First-principles data

Compound & Space group & measured & Theory & Mean atomic volume [Å^3/atom] \\
\hline
tetragonal SrCaCd$_{2}$O$_{4}$ & P4/mmm & - & SevenNet-0 (machine-learned potential) & 15.5 \\
trigonal Al$_{5}$GaP$_{6}$ & P31m & - & PET-MAD-S 1.6 (machine-learned potential) & 20.5 \\
hexagonal diamond Si & P6$_{3}$/mmc & Si (Fd-3m): volume 20.02 Å³/atom (298 K, diffraction) & r2SCAN & 20.2 \\
trigonal WSSe & P-3m1 & - & LDA & 18.6 \\